Computed values

We ran r2SCAN meta-GGA on Ga4AsP3 [P-43m, #215] and found that its mean lattice thermal conductivity at 300 K is 49.96 W/(m K) and its mean lattice thermal conductivity at 300 K with a single isotope of each element is 52.05 W/(m K).

When ScAlN2 [R3m] is calculated with PET-OMAD-S (machine-learned potential), the mean lattice thermal conductivity at 300 K is 84.50 W/(m K), the lattice thermal conductivity across the c axis at 300 K is 98.19 W/(m K), the lattice thermal conductivity along the c axis at 300 K is 57.13 W/(m K) and the mean lattice thermal conductivity at 300 K with a single isotope of each element is 84.57 W/(m K).

We ran PET-OMat-S+D3(BJ) (machine-learned potential) on β-beryllium oxide (under biaxial strain of +2.4% in the (100) plane) and found that its mean lattice thermal conductivity at 300 K is 177.3 W/(m K), its lattice thermal conductivity across the c axis at 300 K is 142.6 W/(m K), its lattice thermal conductivity along the c axis at 300 K is 246.8 W/(m K) and its mean lattice thermal conductivity at 300 K with a single isotope of each element is 178.9 W/(m K). As measured, unstrained BeO (P63mc) has a thermal conductivity of 2.5 W/(cm K) (approximate). As measured, unstrained BeO (alpha, P63mc) has a thermal conductivity of 2.72 W/(cm K) (300 K). As measured, unstrained BeO (bromellite, P63mc) has a thermal conductivity of 370 W/(m K) (in the basal plane).

When CaAgAsO4 [Cmcm, #63] is calculated with r2SCAN meta-GGA (remark: doubtful), the mean lattice thermal conductivity at 300 K is 3.022 W/(m K) and the mean lattice thermal conductivity at 300 K with a single isotope of each element is 3.030 W/(m K).

When MgZn2Se3 [I-4m2, #119] (under biaxial strain of -3% in the (001) plane) is calculated with PET-OMat-S (machine-learned potential), the mean lattice thermal conductivity at 300 K is 11.90 W/(m K), the lattice thermal conductivity across the c axis at 300 K is 13.22 W/(m K) and the mean lattice thermal conductivity at 300 K with a single isotope of each element is 12.44 W/(m K). In experiments on unstrained MgZn2Se3 (alloy, P63mc), the thermal conductivity is 2.287 W/(m K) (295 K, photopyroelectric calorimetry).

We ran PET-OMAD-S (machine-learned potential) on gallium monoxide [Immm, #71] (P = 4 GPa) and found that its mean lattice thermal conductivity at 300 K is 14.61 W/(m K) and its mean lattice thermal conductivity at 300 K with a single isotope of each element is 14.72 W/(m K).

We ran DFT (PBEsol) on In5P2AsSb2 [R3m, #160] (remark: doubtful: two programs disagree under PBEsol) and found that its mean lattice thermal conductivity at 300 K is 8.115 W/(m K), its lattice thermal conductivity across the c axis at 300 K is 9.184 W/(m K) and its mean lattice thermal conductivity at 300 K with a single isotope of each element is 8.139 W/(m K).

We ran PET-OMat-S (machine-learned potential) on Zn3SSe2 [P3m1, #156] and found that its mean lattice thermal conductivity at 300 K is 10.91 W/(m K), its lattice thermal conductivity across the c axis at 300 K is 11.40 W/(m K), its lattice thermal conductivity along the c axis at 300 K is 9.946 W/(m K) and its mean lattice thermal conductivity at 300 K with a single isotope of each element is 11.29 W/(m K).

We ran rev-vdW-DF2 on HfSeS [P-3m1, #164] (superlattice period 2 + 2) and found that its mean lattice thermal conductivity at 300 K is 9.010 W/(m K), its lattice thermal conductivity across the c axis at 300 K is 12.64 W/(m K), its lattice thermal conductivity along the c axis at 300 K is 1.756 W/(m K) and its mean lattice thermal conductivity at 300 K with a single isotope of each element is 9.097 W/(m K).

When SrAl2C2 [P-3m1, #164] (under biaxial strain of -0.5% in the (0001) plane) is calculated with PET-OMat-S (machine-learned potential), the mean lattice thermal conductivity at 300 K is 18.54 W/(m K), the lattice thermal conductivity across the c axis at 300 K is 22.32 W/(m K), the lattice thermal conductivity along the c axis at 300 K is 10.97 W/(m K) and the mean lattice thermal conductivity at 300 K with a single isotope of each element is 18.73 W/(m K).

When GaAlPSb [P-4m2, #115] (P = 1.5 GPa) is calculated with PET-MAD-S 1.6+D3(BJ) (machine-learned potential), the mean lattice thermal conductivity at 300 K is 23.56 W/(m K), the lattice thermal conductivity across the c axis at 300 K is 26.75 W/(m K), the lattice thermal conductivity along the c axis at 300 K is 17.19 W/(m K) and the mean lattice thermal conductivity at 300 K with a single isotope of each element is 24.18 W/(m K).

We ran r2SCAN meta-GGA on BeZn2Se2Te [P3m1] and found that its mean lattice thermal conductivity at 300 K is 16.95 W/(m K), its lattice thermal conductivity across the c axis at 300 K is 18.62 W/(m K), its lattice thermal conductivity along the c axis at 300 K is 13.62 W/(m K) and its mean lattice thermal conductivity at 300 K with a single isotope of each element is 18.20 W/(m K).

When In7AlN8 [P3m1, #156] is calculated with r2SCAN meta-GGA (remark: doubtful), the mean lattice thermal conductivity at 300 K is 48.35 W/(m K) and the lattice thermal conductivity across the c axis at 300 K is 56.41 W/(m K).

We ran PET-OMat-S (machine-learned potential) on In5AlSb6 [P-4m2, #115] and found that its mean lattice thermal conductivity at 300 K is 7.832 W/(m K), its lattice thermal conductivity across the c axis at 300 K is 8.354 W/(m K), its lattice thermal conductivity along the c axis at 300 K is 6.788 W/(m K) and its mean lattice thermal conductivity at 300 K with a single isotope of each element is 7.869 W/(m K).

When Mg5ZnO6 [P-6m2, #187] (P = 2 GPa) is calculated with PET-OMat-S (machine-learned potential), the mean lattice thermal conductivity at 300 K is 28.23 W/(m K), the lattice thermal conductivity across the c axis at 300 K is 26.19 W/(m K), the lattice thermal conductivity along the c axis at 300 K is 32.32 W/(m K) and the mean lattice thermal conductivity at 300 K with a single isotope of each element is 29.41 W/(m K).

When CdHgTe2 [R3m, #160] is calculated with PET-MAD-S 1.6 (machine-learned potential), the mean lattice thermal conductivity at 300 K is 1.501 W/(m K), the lattice thermal conductivity across the c axis at 300 K is 1.515 W/(m K), the lattice thermal conductivity along the c axis at 300 K is 1.473 W/(m K) and the mean lattice thermal conductivity at 300 K with a single isotope of each element is 1.508 W/(m K).

When NaLi2LaSb2 [P-3m1, #164] is calculated with r2SCAN meta-GGA, the mean lattice thermal conductivity at 300 K is 3.769 W/(m K), the lattice thermal conductivity across the c axis at 300 K is 4.324 W/(m K), the lattice thermal conductivity along the c axis at 300 K is 2.660 W/(m K) and the mean lattice thermal conductivity at 300 K with a single isotope of each element is 3.801 W/(m K).

We ran PET-OMat-S (machine-learned potential) on fluorite calcium fluoride and found that its mean lattice thermal conductivity at 300 K is 7.207 W/(m K) and its mean lattice thermal conductivity at 300 K with a single isotope of each element is 7.233 W/(m K). In the lab, it shows a thermal conductivity of 10 W/(m K) (295 K).

We ran DFT (PBEsol) on In2BiP [P-4m2, #115] and found that its mean lattice thermal conductivity at 300 K is 4.280 W/(m K), its lattice thermal conductivity across the c axis at 300 K is 4.653 W/(m K), its lattice thermal conductivity along the c axis at 300 K is 3.534 W/(m K) and its mean lattice thermal conductivity at 300 K with a single isotope of each element is 4.283 W/(m K).

When MgCdSSe [R3m, #160] is calculated with PET-OMAD-S (machine-learned potential), the mean lattice thermal conductivity at 300 K is 7.590 W/(m K), the lattice thermal conductivity across the c axis at 300 K is 8.449 W/(m K), the lattice thermal conductivity along the c axis at 300 K is 5.873 W/(m K) and the mean lattice thermal conductivity at 300 K with a single isotope of each element is 7.788 W/(m K).

When AlIn3Sb4 [P-43m, #215] is calculated with PET-MAD-S 1.6+D3(BJ) (machine-learned potential), the mean lattice thermal conductivity at 300 K is 11.53 W/(m K) and the mean lattice thermal conductivity at 300 K with a single isotope of each element is 11.59 W/(m K).

When In3GaBi4 [I-42m, #121] is calculated with DFT (PBEsol) (remark: doubtful: two programs disagree under PBEsol; metallic, and in good metals electrons carry most of the heat; the lattice part leaves out scattering by electrons, so may be too high), the mean lattice thermal conductivity at 300 K is 3.899 W/(m K), the lattice thermal conductivity across the c axis at 300 K is 4.145 W/(m K), the lattice thermal conductivity along the c axis at 300 K is 3.406 W/(m K) and the mean lattice thermal conductivity at 300 K with a single isotope of each element is 3.901 W/(m K).

When CaMg2Bi2 [P-3m1, #164] (P = 1 GPa) is calculated with PET-OMAD-S+D3(BJ) (machine-learned potential), the mean lattice thermal conductivity at 300 K is 5.383 W/(m K), the lattice thermal conductivity across the c axis at 300 K is 5.157 W/(m K), the lattice thermal conductivity along the c axis at 300 K is 5.835 W/(m K) and the mean lattice thermal conductivity at 300 K with a single isotope of each element is 5.403 W/(m K). In experiments on CaMg2Bi2 (P-3m1) at ambient pressure, the thermal conductivity is 2.9 W/(m K) (polycrystal, 302 K, less the electrons' part).

We ran PET-MAD-S 1.6 (machine-learned potential) on chalcopyrite copper indium sulfide [I-42d, #122] (under biaxial strain of +3% in the (001) plane) and found that its mean lattice thermal conductivity at 300 K is 5.957 W/(m K), its lattice thermal conductivity across the c axis at 300 K is 5.993 W/(m K), its lattice thermal conductivity along the c axis at 300 K is 5.886 W/(m K) and its mean lattice thermal conductivity at 300 K with a single isotope of each element is 5.973 W/(m K). Experimentally, unstrained CuInS2 (chalcopyrite, I-42d) has a thermal conductivity of 0.037 W/(cm K).